First-principles data

HfZrGe2O8 (space group I-4m2, tetragonal)
functional: DFT (PBE)
reciprocal of the direction-averaged inverse hole effective mass: 2.314 m₀

SrAl6HfO12 (space group C2, monoclinic), biaxially strained by +1.5% in the (001) plane
functional: SevenNet-l3i5+D3(BJ) (machine-learned potential)
energy relative to the unstrained structure: 1.861 meV per atom
mean biaxial stress (tension positive): 1.513 GPa

Li3PO4 (lithium phosphate) (space group Pnma, orthorhombic), biaxially strained by -1% in the (001) plane
functional: MACE-MPA-0 (machine-learned potential)
energy relative to the unstrained structure: 0.972 meV per atom
mean biaxial stress (tension positive): -1.531 GPa

Sr4MoFe3O12 (space group P4/mmm, tetragonal), uniaxial strain ∥ [100]: -3%
functional: PET-OMat-S (machine-learned potential)
energy relative to the unstrained structure: 7.740 meV per atom
σ (uniaxial, tension positive): -6.719 GPa

LaYAl2O6 (space group R32), +1.2% uniaxial strain along [0001]
functional: MACE-MPA-0 (machine-learned potential)
atomic volume: 10.9 Å³ per atom

GaAsS2Se2 (space group Pm, monoclinic)
functional: r2SCAN+rVV10
remark: doubtful: it includes the strain energy of another functional's geometry
formation enthalpy: -0.19 eV per atom

Sn2Ge3SiN8 (space group C2, monoclinic)
functional: PBE0@PBE
calculated energy gap: 3.06 eV

VMn2Al (space group Pm-3m, cubic)
functional: DFT (PBE)
remark: doubtful
atomic volume: 12.3 Å³ per atom

Ge3Si3N8 (space group P-6, hexagonal), biaxially strained by -1.5% in the (0001) plane
functional: PET-MAD-S 1.6+D3(BJ) (machine-learned potential)
energy relative to the unstrained structure: 7.745 meV per atom
mean biaxial stress (tension positive): -7.403 GPa

trigonal Se (space group P3221)
functional: DFT-LDA
stiffness matrix element C33: 116.4 GPa
stiffness matrix element C44: 49.35 GPa
isotropic Poisson ratio (VRH): 0.226
polycrystalline longitudinal sound velocity: 3.605 km s⁻¹
polycrystalline transverse sound velocity: 2.146 km s⁻¹
Debye temperature derived from elastic moduli: 248.4 K
experiment: C33 83.6 GPa (at room temperature, on a single crystal), C44 14.9 GPa (hexagonal, single crystal, 300 K), Poisson's ratio 0.27, longitudinal speed of sound 3350 m/s (293 K), Debye temperature 152 K (in the low-temperature limit); Se (amorphous): transverse speed of sound 0.96 km/s (290 K)

Hf2PtNiSi4 (space group Pm, monoclinic)
functional: DFT (PBE)
electronic density of states near the Fermi level (within about 0.2 eV): 0.330 states/eV per atom

YNiSi3 (space group Cmmm, orthorhombic)
functional: DFT (PBE)
largest local spin magnetic moment μ_spin: 0.000 μB

Ga3AlB2N6 (space group Cm), at 2.5 GPa
functional: r2SCAN+D3(BJ)
conduction-band effective mass: 0.31 m₀

cubic perovskite CsCaF3 (space group Pm-3m), +1% biaxial strain in the (001) plane
functional: PET-OMAD-S+D3(BJ) (machine-learned potential)
energy relative to the unstrained structure: 1.408 meV per atom
mean biaxial stress (tension positive): 1.242 GPa

ScBN2 (space group P-6m2)
functional: r2SCAN meta-GGA
electronic density of states near the Fermi level (within about 0.2 eV): 0.320 states/eV per atom
average band velocity magnitude at E_F: 1.860 10⁵ m/s

Sn2SSe (space group Pmm2, orthorhombic), uniaxial strain ∥ [010]: -0.5%
functional: r2SCAN+rVV10
atomic volume: 25.7 Å³ per atom

MgPbCSe (space group R3m, rhombohedral)
functional: DFT (PBEsol)
electronic density of states near the Fermi level (within about 0.2 eV): 0.264 states/eV per atom
average band velocity magnitude at E_F: 2.686 10⁵ m/s

BaSrCoNiO5 (space group Pmmm, orthorhombic), at 6 gigapascals
functional: PET-OMat-S (machine-learned potential)
atomic volume: 12.8 Å³ per atom

HgMnS2 (space group Cm, monoclinic)
functional: PET-OMat-S (machine-learned potential)
remark: doubtful
bulk modulus B_0: 53 GPa

WReSe4 (space group Pm, monoclinic)
functional: optB88-vdW
formation enthalpy: -0.38 eV per atom

Au4InBi (space group R3, rhombohedral), uniaxial strain ∥ [0001]: -3%
functional: DFT (PBEsol)
remark: doubtful
energy relative to the unstrained structure: 3.286 meV per atom

YLu3Ni4Sb4 (space group P-43m), at 9 GPa
functional: r2SCAN meta-GGA
remark: without LO-TO splitting
top zone-centre optical mode: 246 cm⁻¹

Ge5SiN8 (space group I-4, tetragonal), biaxially strained by +2% in the (001) plane
functional: HSE06@PBE
calculated energy gap: 3.46 eV

3R-InAgO2
functional: DFT (PBEsol)
atomic volume: 14.7 Å³ per atom
experiment: volume 14.63 Å³/atom (diffraction)